DFT results

W₄SeTe₇ (space group P3m1) by HSE06@PBE -> calculated VBM–CBM gap 1.0 eV
GeSiO₄ (space group Cmmm), +1% biaxial strain in the (001) plane by PBEsol+D3(BJ) -> calculated VBM–CBM gap 2.7 eV
HfSSe, sheet by PBE (remark: doubtful: the result may owe much to the strain of another method's geometry) -> calculated VBM–CBM gap 0.7 eV
CaCdS₂O₈ (space group Amm2), +2.4% uniaxial strain along [100], other dimensions held by PBEsol -> calculated VBM–CBM gap 3.3 eV
CdCl2-type MgCl₂ by LDA -> calculated VBM–CBM gap 5.2 eV; vs experiment: band gap 7.5 eV (estimated from Cl K X-ray emission and absorption spectra)
rock-salt CsF (space group Fm-3m), +3% biaxial strain in the (001) plane by LDA -> calculated VBM–CBM gap 4.9 eV; vs experiment: unstrained CsF (NaCl structure, Fm-3m): band gap 9.8 eV
La2ScAlO6 (space group P4/mmm), at 20 GPa by PBEsol -> calculated VBM–CBM gap 2.8 eV
AgCuCl2 (space group P3m1), -1.2% biaxial strain in the (0001) plane by PBE0 -> calculated VBM–CBM gap 2.7 eV